Calculated properties

ZnBe2Te3 [Cc], (22-1) surface | DFT (r2SCAN) | surface energy γ 0.54 J/m²
Ba3Bi6CaMg5 (0 1 0) [Cm, #8] | DFT (r2SCAN) | surface energy γ 0.54 J/m²
AlP [P4_2/mnm, #136] | DFT (r2SCAN) | ΔEf -0.67 eV per atom [measured: AlP (zincblende, F-43m): formation enthalpy = -164.4 kJ/mol (298.15 K)]
LiN6TaZr3 [C2, #5] | DFT (PBEsol) | bulk elastic modulus 196 GPa
AuLiZn2 [Fm-3m, #225] | G0W0 from r2SCAN | G0W0 quasiparticle lifetime of electrons 2 eV above the Fermi level 9.8 fs | G0W0 electron inelastic scattering length at 2 eV 11.9 nm | G0W0 electron inelastic scattering length at 5 eV 4.0 nm | G0W0 quasiparticle lifetime of holes 2 eV below the Fermi level 7.9 fs | G0W0 hole inelastic mean free path at 2 eV 9.1 nm
Hf2Nb9Tc (1 0 6) [P4/mmm, #123] | DFT (r2SCAN) | surface energy γ 2.21 J/m²
AlO19Ta7 [C2/m, #12] | hybrid DFT (HSE06) | calculated electronic band gap 4.18 eV
HfInNSc [P-6m2, #187] | r2SCAN, quasi-harmonic to first order | r²SCAN orientation-averaged coefficient of linear thermal expansion at 300 K 7.9 ppm/°C | linear thermal expansivity α averaged from 300 K to 1000 K using the r2SCAN meta-GGA 8.7 ppm/°C | mode-averaged Grüneisen parameter at 300 K calculated with the r²SCAN functional 1.43 | thermal pressure coefficient αK_T at 300 K calculated with r²SCAN 3.04 MPa/K
Br2Mg [P4_2/mnm, #136] | G0W0 with spin-orbit coupling | calculated electronic band gap 5.93 eV [measured: Br2Mg (P-3m1): band gap = 8.2 eV]
hexagonal BOs, spin-orbit: if heavy | Ziman's formula (on r2SCAN's electron-phonon coupling, with PBEsol's spin-orbit correction) | phonon-limited TCR at 300 K (r2SCAN, including any SOC correction) 0.419 % per K
Mo2Ti [P-3m1, #164] | r2SCAN+rVV10 | ΔEf -0.12 eV per atom
Ag9C3Ti4 [R-3m, #166] | DFT (r2SCAN) | calculated electronic band gap 0.00 eV
O9Y2Zr3 [P-1, #2] | DFT (r2SCAN) | density 5.66 g cm⁻³ | E_hull (compound itself excluded from the hull) 7 meV atom⁻¹ | cohesive energy (E_coh) 7.43 eV per atom
SrPtNH7 [Cmc21] | a learned potential, on a structure that the potential relaxed and DFT didn't | equilibrium volume V0 from ML force field relaxation only (no DFT relaxation) 10.44 Å³/atom | ΔEf with both energy and relaxation from an ML potential instead of DFT -0.404 eV per atom | energy relative to competing phases from a machine-learning potential, on a geometry optimized with the potential but not with DFT 46 meV atom⁻¹
B4Cs5O12Sc2Tl [P1, #1], temperature: 300 | DFT (r2SCAN) | max. principal κL (300 K, BTE, r2SCAN) 0.59 W/mK | mean κ_lat at 300 K with no phonon–isotope scattering (r2SCAN phonon BTE) 0.52 W/mK | four-phonon scattering fraction for heat-carrying modes at 300 K from the Boltzmann transport equation with r2SCAN 20.5 % | thermal-conductivity-weighted median phonon mean free path at 300 K from r2SCAN BTE calculations 9.8 nm | lattice thermal conductivity along the a axis at 300 K from the Boltzmann transport equation with r2SCAN 0.56 W/mK | b-axis lattice thermal conductivity at 300 K from the Boltzmann transport equation with r2SCAN 0.58 W/mK
FeRh15O24 [R3] | r2SCAN+U | total magnetic moment per atom 0.00 μB per atom
HfN4SrZr2 [R-3m, #166] | DFT (r2SCAN) | mean atomic volume 13.1 Å³/atom
I2Mg2Te3Zn2 [I-4m2, #119] | hybrid DFT (HSE06) | calculated electronic band gap 2.95 eV
Cu3S2Se2Ta [Cmm2, #35], temperature: 600, bands: hse06, carriers: holes, doping: 19 | phonons at Γ and the response to a field (r2SCAN) | AMSET input static dielectric constant ε0 6.5 | ħω_po 38 meV
Ta3B3N [Cmcm] | DFT (r2SCAN) | ΔEf -0.90 eV per atom
Hf3O8Sn [P-43m, #215] | DFT (PBEsol) | mean atomic volume 11.0 Å³/atom
Fe3Rh [Pm-3n, #223] | DFT (r2SCAN) | ΔEf -0.08 eV per atom
B25C6N25 (1 0 -2) [Pm, #6] | r2SCAN+rVV10 (remark: may be polar) | surface energy γ 1.17 J/m²
B4Mn3W [Cmc2_1, #36] | DFT (r2SCAN) | density 8.96 g cm⁻³ | E_hull (compound itself excluded from the hull) 40 meV atom⁻¹ | cohesive energy (E_coh) 5.72 eV per atom | N(EF) 0.33 per eV per atom
BNO12Ti6 [P-6, #174] | DFT (r2SCAN) (remark: without LO-TO splitting) | top zone-centre optical mode 1327 cm-1
BFeTa [P-62m, #189] | DFT (r2SCAN) | total magnetic moment per atom 0.11 μB per atom
O2SY2 [Immm, #71] | hybrid DFT (HSE06) | calculated electronic band gap 4.15 eV [measured: O2SY2 (P-3m1): band gap = 4.8 eV]
O2Te [P3_221, #154] | DFT (r2SCAN) | mean atomic volume 15.8 Å³/atom [measured: O2Te (P41212): volume = 14.66 Å³/atom (diffraction)]
O3PtZn2 [P-4m2, #115] | DFT (r2SCAN) | mean atomic volume 12.2 Å³/atom
Ir2Ni2Os (1 0 1) [C2/m, #12], no spin | DFT (r2SCAN) | surface energy γ 2.76 J/m²
FePdS [P21/m] | DFT (r2SCAN) | maximum local magnetic moment 2.88 μ_B | saturation magnetization 0.00 T | magnitude of the spin polarisation of the Fermi-level density of states 0.00 % | min(E_non-FM) − EFM -91 meV per magnetic atom
GeLi (1 1 4) [I4_1/amd, #141] | DFT (r2SCAN) (remark: perhaps lowered by a distortion) | surface energy γ 0.25 J/m²